revTPSS gives tetragonal Al₃Ru₂ (space group I4/mmm, No. 139) (-4.5% equibiaxial strain in (110)) a volume per atom of 12.6 Å^3/atom. PET-MAD-S 1.6 (machine-learned potential) predicts that tetragonal Fr₂I₅P (space group I4mm, No. 107) has a volume per atom of 48.1 Å^3/atom. r2SCAN gives TaMoCo4 (space group F-43m) (remark: doubtful: a missing or small moment may come from starting with too little spin, or none) a volume per atom of 12.0 Å^3/atom. PBEsol predicts that HfZr2GeO8 (space group C2/m) has a volume per atom of 11.8 Å^3/atom. PBEsol predicts that cubic CuZn₂Zr (space group F4̄3m, No. 216) has a volume per atom of 14.9 Å^3/atom. HISS gives orthorhombic AgInSSe (space group I2₁2₁2₁, No. 24) a volume per atom of 26.1 Å^3/atom. r2SCAN gives monoclinic AlGa₂O₆Sc (space group C2/m, No. 12) a volume per atom of 10.2 Å^3/atom. PET-OMat-S (machine-learned potential) predicts that half-Heusler BiDyPt has a volume per atom of 25.5 Å^3/atom. r2SCAN gives Ba2BeN2 (space group I4/mmm) (-1.5% uniaxial strain along [100]) a volume per atom of 20.3 Å^3/atom. PBEsol predicts that CrGe2 (space group P6222) has a volume per atom of 13.5 Å^3/atom. r2SCAN predicts that tetragonal AlCuV (space group P4/nmm, No. 129) has a volume per atom of 13.2 Å^3/atom. PBEsol predicts that Ge3Si2C (space group I-4m2) has a volume per atom of 17.9 Å^3/atom. PBEsol+D3 gives MgGeN2 (space group R-3m) (-0.5% uniaxial strain along [11-20]) a volume per atom of 9.5 Å^3/atom. PET-MAD-S 1.6 (machine-learned potential) gives tetragonal In₂MgSe₄ (space group I4̄, No. 82) a volume per atom of 28.8 Å^3/atom. r2SCAN predicts that trigonal ordered Sn₀.₂₅Si₀.₂₅Ge₀.₅ (space group P3m1, No. 156) has a volume per atom of 24.9 Å^3/atom. HSE06 predicts that hexagonal CuHfP (space group P6̄m2, No. 187) has a volume per atom of 14.8 Å^3/atom. r2SCAN predicts that tetragonal C₃Ge₂Si₅ (space group I4̄m2, No. 119) (-1.6% equibiaxial strain in (001)) has a volume per atom of 13.7 Å^3/atom. OFR2 predicts that tetragonal GaZnZr₄ (space group I422, No. 97) has a volume per atom of 19.7 Å^3/atom. LDA gives PbSi6C2Ge5 (space group R3m) a volume per atom of 18.5 Å^3/atom. r2SCAN gives tetragonal AuPd₂Zr (space group I4/mmm, No. 139) a volume per atom of 16.7 Å^3/atom. LDA gives trigonal AgCl₃Mg (space group P3̄1m, No. 162) (-1.2% equibiaxial strain in (112̄0)) a volume per atom of 20.4 Å^3/atom. PBEsol gives orthorhombic ordered Hf₀.₅Zr₀.₅Au (space group Pmmm, No. 47) a volume per atom of 18.8 Å^3/atom. r2SCAN predicts that rhombohedral Ca₃S₈SnSr₃ (space group R3̄m, No. 166) (under uniaxial strain of -1.5% in the [112̄0] direction) has a volume per atom of 26.1 Å^3/atom. BEEF-vdW gives monoclinic ordered Al₂Hf₀.₅Zr₀.₅N₂ (space group P2/m, No. 10) a volume per atom of 11.7 Å^3/atom. PBEsol predicts that rhombohedral ordered PbSe₀.₈Te₀.₂ (space group R3̄m, No. 166) has a volume per atom of 29.3 Å^3/atom. In the lab, unstrained TeZr (P-6m2) shows a volume of 23.68 Å³/atom (diffraction). PET-OMat-S (machine-learned potential) predicts that WC-type TeZr (+0.8% equibiaxial strain in (101̄0)) has a volume per atom of 24.5 Å^3/atom. r²SCAN+rVV10 predicts that cubic AlCuRu₂ (space group Fm3̄m, No. 225) has a volume per atom of 12.9 Å^3/atom. Measurements on unstrained Ga2O3 (C2/m) find a volume of 10.44 Å³/atom (273 K, diffraction). PBEsol predicts that alpha-Ga2O3 (space group R-3c) (+3% uniaxial strain along [1-100]) has a volume per atom of 9.8 Å^3/atom. Experimentally, B2Y (P6/mmm) has a volume of 11.98 Å³/atom (diffraction). r²SCAN+rVV10 predicts that AlB2-type B₂Y has a volume per atom of 12.1 Å^3/atom. r²SCAN+D3(BJ) predicts that Ag2ZnSiS4 (space group Pc) (-3% uniaxial strain along [001]) has a volume per atom of 20.3 Å^3/atom. PET-OMat-S (machine-learned potential) gives monoclinic AgHgMg₂Zn₂ (space group C2/m, No. 12) (+1.5% equibiaxial strain in (001)) a volume per atom of 19.2 Å^3/atom. As measured, BNi2 (I4/mcm) at ambient pressure has a volume of 8.82 Å³/atom (diffraction). PBEsol predicts that tetragonal BNi₂ (space group I4/mcm, No. 140) (under 1.5 GPa) has a volume per atom of 8.4 Å^3/atom.